Computed values

When La2Zn2PSbO2 in P4mm, tetragonal (uniaxially strained by -1.5% along [100]) is calculated with HSE06, the theoretical E_g (direct) is 0.779 eV. When Be2CdZn3Te6 (beryllium cadmium zinc telluride) in P3m1, trigonal is calculated with r2SCAN+D4, the theoretical E_g (direct) is 1.829 eV. We ran RS-DDH on POCl in P4/nmm, tetragonal and found that its theoretical E_g (direct) is 2.757 eV. When BaLu2O4 (barium lutetium oxide) in Fd-3m, cubic (lattice parameters set to BaY2O4 values) is calculated with optB88-vdW, the theoretical E_g (direct) is 3.115 eV. We ran r2SCAN on BaPdO3 (barium palladium oxide) in P6_3mc, hexagonal (uniaxially strained by -2.4% along [11-20]) and found that its theoretical E_g (direct) is 2.075 eV. When Mg2Sn2P3As in C2 (+0.75% biaxial strain in the (001) plane) is calculated with LDA, the theoretical E_g (direct) is 1.052 eV. We ran HSE06 on InGaZnO4 (indium gallium zinc oxide) in R3m, rhombohedral and found that its theoretical E_g (direct) is 3.013 eV. Experimentally, InGaZnO4 (R-3m) has a band gap of 3.5 eV (single crystal). We ran BLYP on MgO (magnesium oxide) in R-3m, rhombohedral and found that its theoretical E_g (direct) is 4.074 eV. In the lab, MgO (rock salt, Fm-3m) shows a band gap of 7.7 eV. When PdSeO4 in C2/c, monoclinic (lattice parameters set to PdSO4 values) is calculated with MGGAC, the theoretical E_g (direct) is 2.209 eV. When HfTiGe2C4 in P3m1 is calculated with HSE06, the theoretical E_g (direct) is 2.081 eV, the polycrystalline shear modulus in the Voigt-Reuss-Hill approximation is 62.63 GPa, the isotropic Young's modulus in the Voigt–Reuss–Hill (VRH) scheme is 167.2 GPa, the C11 is 305.6 GPa, the C12 is 103.8 GPa and the C13 is 89.12 GPa. When Ag2TeF6 in R-3 is calculated with HSE12, the theoretical E_g (direct) is 4.548 eV. When 2H delafossite AuAlO2 is calculated with HISS, the theoretical E_g (direct) is 2.881 eV. When CsK4H5 (cesium potassium hydride) in C2/m, monoclinic (-1.5% equibiaxial strain in (001)) is calculated with LDA, the theoretical E_g (direct) is 2.583 eV. When Be2Zn3SSe4 in R3m, rhombohedral is calculated with LDA+U, the theoretical E_g (direct) is 2.258 eV. We ran r2SCAN+rVV10 on wolframite-type InVO4 in P2/c and found that its theoretical E_g (direct) is 2.055 eV. When KNaNb2O6 (potassium sodium niobium oxide) in Pm, monoclinic (-2.25% (001) biaxial strain, out-of-plane dimension fixed) is calculated with HSE06, the theoretical E_g (direct) is 4.090 eV. When HfSH2 in Pmn21 is calculated with MVS, the theoretical E_g (direct) is 0.548 eV. We ran HSE06 on KAgTe (potassium silver telluride) in P6_3/mmc, hexagonal and found that its theoretical E_g (direct) is 1.300 eV. When PbTiO3 (lead titanium oxide) in R3m, rhombohedral (lattice parameters set to PbHfO3 values) is calculated with HSE06, the theoretical E_g (direct) is 4.108 eV. When Ba2BiTaO6 (barium bismuth tantalum oxide) in C2/m, monoclinic (uniaxially strained by +2% along [001]) is calculated with HSE06, the theoretical E_g (direct) is 3.429 eV. As measured, Ba2BiTaO6 (R-3) has a band gap of 3.2 eV (film, 40 nm, optical absorption). When Rb2ThBr2I4 in C2/m, monoclinic is calculated with PBEsol, the theoretical E_g (direct) is 3.134 eV. We ran HSE06 on Hg2V2O7 in C2/m and found that its theoretical E_g (direct) is 3.424 eV. When ZrSn2S3Se3 in R3 is calculated with HISS, the theoretical E_g (direct) is 1.828 eV. When Zr2GeSnO8 in I-4 is calculated with DD-RSH-CAM, the theoretical E_g (direct) is 6.625 eV. When γ-InSe in R3m, rhombohedral (under +4.5% shear between [1-100] and [0001]) is calculated with r2SCAN+D3(BJ), the theoretical E_g (direct) is 0.809 eV. When unstrained InSe (rhombohedral, R3m) is measured, the smallest direct gap is 1.35 eV. When double perovskite Ba2LuTaO6 is calculated with DD-r2SCANH (remark: doubtful: the cell's symmetry or starting geometry may have kept it from a lower structure), the theoretical E_g (direct) is 6.016 eV. We ran PBE0-1/3 on Ba2RhNbO6 (barium rhodium niobium oxide) in Fm-3m, cubic and found that its theoretical E_g (direct) is 4.599 eV. When Ca4AsSbO in I4mm is calculated with evGW@r2SCAN, the theoretical E_g (direct) is 2.915 eV. We ran DSH on ZrO2 in Pca21 (-1% biaxial strain in the (010) plane) and found that its theoretical E_g (direct) is 6.686 eV. When unstrained ZrO2 (monoclinic, P21/c) is measured, the smallest direct gap is 5.3 eV (electron energy loss spectroscopy). We ran evGW0@PBEsol on B7NAs6 in R3, rhombohedral and found that its theoretical E_g (direct) is 3.127 eV. When CuGaS2 in P-4m2 (on the lattice of CuGaSe2) is calculated with B3PW91, the theoretical E_g (direct) is 1.393 eV. Measurements on unstrained CuGaS2 (chalcopyrite, I-42d) find a band gap of 2.5 eV (298 K). When Ge2Bi2S2Te3 in R3m, rhombohedral is calculated with r2SCAN+rVV10, the theoretical E_g (direct) is 0.845 eV.